First-principles data

Within r2SCAN meta-GGA, Sc4Pt3Ag (space group R-3m) is found to have an atomic volume of 18.1 Å³/atom.

Within r2SCAN+rVV10, YTeS (space group Cmcm) is found to have an atomic volume of 29.0 Å³/atom.

Na2Zr(OH)6 (space group P-3) was studied in r2SCAN+rVV10, where its atomic volume equals 9.4 Å³/atom.

ordered MgTe0.25Se0.75 (space group R3m) was studied in r2SCAN meta-GGA, where its atomic volume equals 28.1 Å³/atom.

Within r2SCAN meta-GGA, BaBS3 (space group P1) is found to have an atomic volume of 25.8 Å³/atom.

Mg2Si2As3P (space group C2) was studied in r2SCAN+rVV10, where its atomic volume equals 22.5 Å³/atom.

MgB2O4 (space group C2/c) was studied in r2SCAN meta-GGA, where its atomic volume equals 7.8 Å³/atom.

Within r2SCAN+rVV10, CaBi4O9 (space group Cmc21) is found to have an atomic volume of 14.2 Å³/atom.

NiSbO4 (space group I41md) was studied in r2SCAN meta-GGA, where its atomic volume equals 10.5 Å³/atom.

Within r2SCAN+rVV10, Gd2H4S (space group R-3m) is found to have an atomic volume of 12.2 Å³/atom.

Within r2SCAN+rVV10, HgSH (space group P21/c) is found to have an atomic volume of 19.7 Å³/atom.

K2Zn3GeP4 (space group Cm) was studied in r2SCAN+rVV10, where its atomic volume equals 21.6 Å³/atom.

BaPd2SbAs (space group I4/mmm) was studied in r2SCAN meta-GGA, where its atomic volume equals 23.1 Å³/atom.

In3GaSb4 (space group P-43m) was studied in r2SCAN+rVV10, where its atomic volume equals 33.0 Å³/atom.

Within r2SCAN+rVV10, HoBr2F (space group Cmcm) is found to have an atomic volume of 26.4 Å³/atom.

AgSbCl4 (space group C2/c) was studied in r2SCAN+rVV10, where its atomic volume equals 26.1 Å³/atom.

Within HSE06+D3, YVO2(SeO3)2 (space group Aem2) is found to have an atomic volume of 12.5 Å³/atom. In the lab, it shows a volume of 12.89 Å³/atom (298 K, diffraction).

CuMn2Te4 (space group Fd-3m) was studied in r2SCAN meta-GGA, where its atomic volume equals 25.8 Å³/atom.

NaFe2Si2 (space group I4/mmm) was studied in r2SCAN meta-GGA, where its atomic volume equals 14.7 Å³/atom.

SrLaInO4 (space group Pca21) was studied in HSE06 hybrid DFT, where its atomic volume equals 15.6 Å³/atom.

Within HSE06 hybrid DFT, AgInSeS (space group I212121) is found to have an atomic volume of 26.4 Å³/atom.

Within r2SCAN+rVV10, Hg2Ge2AsP3 (space group C2) is found to have an atomic volume of 22.8 Å³/atom.

ZrZn (space group Pm-3m) was studied in r2SCAN meta-GGA, where its atomic volume equals 18.4 Å³/atom. In experiments on it, the volume is 18.56 Å³/atom (diffraction).

Within r2SCAN meta-GGA, W2Al3Ge (space group P1) is found to have an atomic volume of 15.0 Å³/atom.

chalcopyrite LiGaTe2 was studied in HSE06+D3, where its atomic volume equals 27.9 Å³/atom.

Within r2SCAN+rVV10, Zn(N3)2 (space group P21/c) is found to have an atomic volume of 13.3 Å³/atom.

CdTl8 (space group I4/mmm) was studied in r2SCAN meta-GGA, where its atomic volume equals 29.0 Å³/atom.

Within r2SCAN meta-GGA, Ca2LaN (space group R-3m) is found to have an atomic volume of 29.1 Å³/atom.

Within r2SCAN+rVV10, barite-type RbClO4 is found to have an atomic volume of 16.0 Å³/atom. Experimentally, it has a volume of 16.82 Å³/atom (diffraction).

Within HSE06+D3, GeTe2 (space group I-42d) is found to have an atomic volume of 30.9 Å³/atom.

Mg2Ru3O8 (space group C2/m) was studied in r2SCAN meta-GGA, where its atomic volume equals 11.0 Å³/atom.

Within HSE06 hybrid DFT, DyTiO3Cl (space group C2/m) is found to have an atomic volume of 14.9 Å³/atom.